Computed values

Ti3WAu2 in P4/mmm / DFT-PBEsol / calculated band gap: 0.00 eV
Ge2S3 in R-3, +2% uniaxial strain along [0001], other dimensions held / rVV10 / calculated band gap: 0.28 eV
Mo2SeTe3 in Pm, +1.5% uniaxial strain along [100] / DFT (LDA) / calculated band gap: 0.00 eV
Mg2 O7 V2 in C2/m / DFT (LDA) / calculated band gap: 2.45 eV
Ag2 Ca1 Zr2 in I4/mmm / HISS / calculated band gap: 0.00 eV
Pb1 Se2 Sn1 in P63mc / r²SCAN+rVV10 / calculated band gap: 0.53 eV
Bi2 O4 Sr1 in R-3m, +1.5% uniaxial strain along [11-20] / evGW0@r²SCAN / calculated band gap: 3.25 eV
Cd5SeTe4 in R3m, -3% biaxial strain in the (0001) plane / MVS / calculated band gap: 1.68 eV; vs experiment: unstrained Cd5SeTe4 (alloy, F-43m): band gap = 1.43 eV (photoluminescence)
Ir1 P1 Sb1 in P21/c, -3% biaxial strain in the (001) plane / DFT-HSE06 / calculated band gap: 1.25 eV
Cu1 Ni2 Sn1 in P4/mmm / DFT-HSE06 / calculated band gap: 0.00 eV
Al2 B1 Ga1 P4 in P3m1, +1.5% biaxial strain in the (0001) plane, other dimensions held / optPBE-vdW / calculated band gap: 0.68 eV
wurtzite CdS, -0.75% uniaxial strain along [1-100] / HISS+SOC / calculated band gap: 2.67 eV; vs experiment: unstrained CdS (hexagonal, P63mc): band gap = 2.42 eV